DFT results

| Compound | Space group | Case | Theory | Remark | Result | measured |
|---|---|---|---|---|---|---|
| TlBi3O4Cl2 | Amm2 | - | r2SCAN meta-GGA | - | E_f -1.32 eV atom⁻¹ | - |
| silver tetrabromomercurate | I-4 | - | TASK | - | calculated direct–fundamental bandgap difference (TASK) 0.00 eV | - |
| LiCo3MoO5 | C2/c | - | r²SCAN+U | - | ρ_calc 6.08 g/cm^3; energy above the convex hull of competing phases 35 meV/atom | - |
| cesium hexafluoroiodate(V) | R-3 | - | the Bethe-Salpeter equation (on r²SCAN's bands) | - | S1 exciton binding energy (BSE) 2.287 eV; E(first bright exciton) − E(S1) 0.000 meV; total oscillator strength density of the lowest-lying bright exciton 2.10 per nm³; singlet–triplet energy gap ΔEST 1697.2 meV | - |
| Li2CrO2F | P-3m1 | - | r²SCAN+U | - | maximum local magnetic moment 2.41 μ_B; saturation magnetic polarisation Js 0.00 T; magnetic energy difference ΔE = E_other − EFM (lowest-energy other order) -49 meV per magnetic atom | - |
| RbLuHfO4 | P2/m | - | r²SCAN+rVV10 | - | elastic bulk modulus 74 GPa; G-modulus 43 GPa; tensile modulus 109 GPa | - |
| zinc cyanamide | R-3m | - | r²SCAN+rVV10 | - | G-modulus 31 GPa; tensile modulus 86 GPa | - |
| KNaO | P4/nmm | - | HSE06 hybrid DFT | - | calculated minimum direct band gap 4.06 eV | - |
| Cs2MnBr6 | Fm-3m | - | r²SCAN+U+rVV10 | - | E_f -1.37 eV atom⁻¹ | - |
| PrPd2Hg4Tl3 | I-4m2 | - | a learned potential, quasi-harmonic to first order, on a structure that the potential relaxed and DFT didn't | - | direction-averaged linear CTE at room temperature (MLIP) 19.7 10⁻⁶/K; Grüneisen γ (300 K, ML potential) 2.38; constant-volume temperature derivative of pressure at room temperature from a machine-learned force field 4.21 MPa/K; lattice thermal expansion coefficient (1/a)(da/dT) at room temperature with an ML potential 18.9 10⁻⁶/K; αb (300 K, MLIP) 18.9 10⁻⁶/K; αc (300 K, MLIP) 21.3 10⁻⁶/K | - |
| ScHI2 | R3m | temperature: 300, carriers: holes, doping: 19 | r²SCAN's bands with HSE06's correction to the gap (with spin-orbit coupling) | - | calculated SOC-corrected band gap 2.69 eV | - |
| Ba4Sb2O | I4mm | - | r2SCAN meta-GGA | - | high-frequency dielectric constant 7.94 | - |
| SrTi(BO3)2 | R-3 | - | HSE06 hybrid DFT | - | magnetic moment per atom 0.00 μB/atom | - |
| Li2Hg3 | P4/mbm | - | r2SCAN meta-GGA | - | cell volume per atom 19.7 Å³ per atom | - |
| MgGaF3 | R3m | - | HSE06 hybrid DFT | - | calculated minimum direct band gap 4.89 eV | - |
| Sr2IrAl | R3m | - | r2SCAN meta-GGA | - | E_f -0.49 eV atom⁻¹ | - |
| NaLi2Cl3 | Cmc21 | - | r2SCAN meta-GGA | - | magnetic moment per atom 0.00 μB/atom | - |
| Na2TlBi | Fm-3m | - | r²SCAN+rVV10 | - | cell volume per atom 27.2 Å³ per atom | - |
| CaMg2As2 | P-3m1 | - | HSE06 hybrid DFT | - | calculated minimum direct band gap 2.42 eV | - |
| Ba2(NO3)(OH)3 | P-62m | - | r²SCAN+rVV10 | - | cell volume per atom 13.0 Å³ per atom | volume = 13.09 Å³/atom (150 K, diffraction) |
| bismuth triborate | P2/c | - | r2SCAN meta-GGA | - | calculated minimum direct band gap 4.13 eV; calculated SOC-corrected band gap 3.47 eV | BiB3O6 (C2): band gap = 4.55 eV (single crystal) |
| Ra2ZrSe4 | Pnma | - | r²SCAN+rVV10 | without LO-TO splitting | ω_max(Γ) 313 cm⁻¹ | - |
| chalcopyrite ZnSiP2 | I-42d | - | HSE06+D3 | - | calculated minimum direct band gap 1.92 eV; ρ_calc 3.50 g/cm^3; energy above the convex hull of competing phases -146 meV/atom | smallest direct gap = 2.96 eV (chalcopyrite, 298 K, at Gamma), density = 3.39 g/cm³ (X-ray) |
| Cs2B4O7 | P-1 | gap: HSE06 | the Bethe-Salpeter equation (on r²SCAN's bands) | - | S1 exciton binding energy (BSE) 1.282 eV; offset above S1 of the lowest singlet exciton that is not optically dark 0.000 meV; singlet–triplet energy gap ΔEST 84.3 meV | - |
| RaTiN2 | P4/nmm | temperature: 300 | DFT (PBEsol) | - | proportion of heat-carrying phonon scattering caused by 4-phonon interactions at room temperature (Peierls-Boltzmann equation, DFT-PBEsol) 8 %; thermal-conductivity-weighted median phonon mean free path Λ50 at room temperature (Boltzmann transport, PBEsol) 22.3 nm | - |
| antiperovskite Ni3CdC | Pm-3m | - | r2SCAN meta-GGA | - | magnetic moment per atom 0.00 μB/atom | - |
| Ag6AsI3 | R-3c | - | r²SCAN+D4 | - | E_f 0.02 eV atom⁻¹ | - |
| K2AgPBr6 | R-3 | - | r²SCAN+rVV10 | - | magnetic moment per atom 0.00 μB/atom | - |
| Ti2Mo | I4/mmm | - | the learned potential PET-MAD, at its own relaxed structure and not DFT's | - | volume after relaxation with a machine learning potential 16.62 Å³ per atom; MLIP formation energy (MLIP-relaxed structures) -0.098 eV atom⁻¹; ML-potential decomposition energy (negative if stable, all structures relaxed with the same potential) 37 meV/atom | - |
| CsLu(CO3)2 | P-4m2 | - | HSE06 hybrid DFT | - | cell volume per atom 18.0 Å³ per atom | - |
| elpasolite Cs2NaBiBr6 | - | - | DD-RSH-CAM with spin-orbit coupling | - | calculated VBM–CBM gap 4.39 eV | - |
| tetragonal lead(II) oxide | - | - | r2SCAN meta-GGA | - | ε_elec from r2SCAN 6.03 | - |